Q: What does PET-OMat-S (machine-learned potential) give for UCoGa5 in P4/mmm?
A: The volume is 17.4 Å³/atom.
Measurements on it find a volume of 17.24 Å³/atom (diffraction).

Task: estimate the optB88-vdW result for Rh8Ge in I4/mmm.
Answer: density of states within about 0.2 eV of the Fermi level 1.506 states/eV per atom

Task: estimate the rev-vdW-DF2 result for CS14 in R-3m.
Answer: volume 25.0 Å³/atom
Measurements on CS14 (R-3m) find a volume of 25.30 Å³/atom (diffraction).

Task: estimate the hybrid DFT (HSE06) result for Ta7TiAu4 in I4mm.
Answer: formation energy -0.12 eV/atom

Task: estimate the HISS result for rutile stannic oxide.
Answer: volume 11.8 Å³/atom
Experiment gives it a volume of 11.97 Å³/atom (diffraction).

Task: estimate the vdW-DF2 result for ZrTiGe in P-62m.
Answer: density of states within about 0.2 eV of the Fermi level 0.745 states/eV per atom

Q: What does DFT (r2SCAN) give for scheelite-type BaMoO4 in I41/a (+3% uniaxial strain along [100]) (remark: doubtful)?
A: The electron effective mass is 2.44 m_e.

Task: estimate the rev-vdW-DF2 result for 1T-titanium(IV) selenide in P-3m1 (uniaxially strained by +0.75% along [11-20]).
Answer: density of states within about 0.2 eV of the Fermi level 0.334 states/eV per atom, mean Fermi velocity 3.691 10⁵ m/s, energy relative to the unstrained cell 0.289 meV/atom and uniaxial stress, positive in tension 0.753 GPa

Q: What does LDA (VWN) give for CaAu2Sn7 in I4/mmm?
A: The density of states within about 0.2 eV of the Fermi level is 0.477 states/eV per atom.

Task: estimate the evGW0@r2SCAN result for cristobalite-type germanium oxide in P4_12_12 (uniaxially strained by -1.6% along [110]).
Answer: calculated smallest direct gap 6.711 eV
When unstrained GeO2 (rutile, P42/mnm) is measured, the band gap is 4.6 eV (single crystal, spectroscopic ellipsometry).

Task: estimate the hybrid DFT (HSE06) result for BaSrCa2Bi2O in I4mm.
Answer: formation energy -1.68 eV/atom

Q: What does HSE06+D3 give for LiCaCl3 in Cmc2_1 ([001], [010] shear strain component = +1.12%)?
A: The calculated smallest direct gap is 6.907 eV, the energy relative to the unstrained cell is 0.138 meV/atom and the shear stress is 0.163 GPa.

Task: estimate the DFT (r2SCAN) result for VPd2Au in P4/mmm.
Answer: volume 15.1 Å³/atom

Q: What does PET-OMat-S (machine-learned potential) give for CrPt6Cu in Fm-3m?
A: The lowest optical phonon at the zone centre (negative if imaginary) is 64.49 cm⁻¹.

Q: What does DFT (r2SCAN) give for Co4Ag3 in I4/mmm (remark: doubtful: it relaxed to a cell whose proportions differ from the given one's by over 8%)?
A: The magnetic moment is 1.09 μB/atom.

Q: What does MACE-MPA-0 (machine-learned potential) give for Ag3NO3Se in R3c?
A: The elastic constant C44 is 11.38 GPa, the Poisson's ratio (Hill average) is 0.391, the longitudinal speed of sound in a polycrystal is 2.853 km/s, the transverse speed of sound in a polycrystal is 1.206 km/s and the elastic Debye temperature is 161.6 K.

Task: estimate the PBEsol+D3 result for C10H6Al2F4N4 in C2/m (remark: doubtful: it includes the strain energy of another functional's geometry).
Answer: formation energy -0.54 eV/atom

Q: What does TM give for HfSn2PtS8 in P3m1 (biaxially strained by +1.2% in the (0001) plane)?
A: The median energy of the optical transitions is 4.346 eV.

Q: What does DFT-PBEsol give for Ba3Mn2FeO9 in P3m1?
A: The calculated band gap is 0.00 eV.

Task: estimate the DFT (r2SCAN) result for Ti3Au in P4/mmm.
Answer: density of states within about 0.2 eV of the Fermi level 1.016 states/eV per atom and mean Fermi velocity 1.949 10⁵ m/s

Task: estimate the HSE12s result for YAl3O6 in R-3.
Answer: calculated band gap 7.41 eV

Q: What does hybrid DFT (HSE06) give for Li4CdN2 in C2/m (biaxially strained by -1.2% in the (0001) plane)?
A: The calculated smallest direct gap is 2.363 eV, the hole mass (harmonic mean over directions) is 1.099 m_e and the median energy of the optical transitions is 4.820 eV.

Q: What does MACE-MPA-0 (machine-learned potential) give for InGa5P2Bi4 in P3m1?
A: The formation energy is -0.03 eV/atom.

Task: estimate the hybrid DFT (HSE06) result for ThSi2-type yttrium disilicide.
Answer: volume 19.1 Å³/atom
Experimentally, YSi2 (P6/mmm) has a volume of 17.53 Å³/atom (diffraction).

Q: What does DFT-PBEsol give for Rh3Mg2In in P4/mmm?
A: The volume is 15.2 Å³/atom.

Q: What does r2SCAN+D3(BJ) give for GeHF3 in P6_3 (under 8 GPa) (remark: doubtful: two programs disagree under rVV10)?
A: The electron effective mass is 2.93 m_e.

Task: estimate the rev-vdW-DF2 result for MoOs3 in Pmmn (biaxially strained by +1.5% in the (100) plane).
Answer: volume 14.8 Å³/atom

Task: estimate the DFT-PBEsol result for anti-CdI2-type dititanium monoxide.
Answer: volume 11.9 Å³/atom

Q: What does PET-OMat-S (machine-learned potential) give for VMoNi8 in P4/m (+1.6% strain along the [100] axis, no transverse cell relaxation)?
A: The energy relative to the unstrained cell is 2.680 meV/atom and the uniaxial stress, positive in tension is 4.596 GPa.

Q: What does hybrid DFT (HSE06) give for Al3W3Mo2 in Cmm2?
A: The formation energy is -0.02 eV/atom.

Task: estimate the DFT (r2SCAN) result for thallium antimony ditelluride (TlSbTe2) in R-3m (under 4.5 GPa).
Answer: lattice constant a 4.346 Å, lattice constant c 22.53 Å, density 7.857 g/cm³, mean distance to the nearest neighbour 3.087 Å, shortest distance from Te to its first shell of neighbours 3.038 Å and longest distance from Te to its first shell of neighbours 3.235 Å
In experiments on TlSbTe2 (F5_1, R-3m) at ambient pressure, a = 4.439, c = 23.2 Å. In experiments on TlSbTe2 (R-3m) at ambient pressure, the density is 7.34 g/cm³ (X-ray density).

Task: estimate the DFT-PBEsol result for Ni2Al3 in I4/mmm (uniaxially strained by +2.4% along [100]).
Answer: calculated band gap 0.00 eV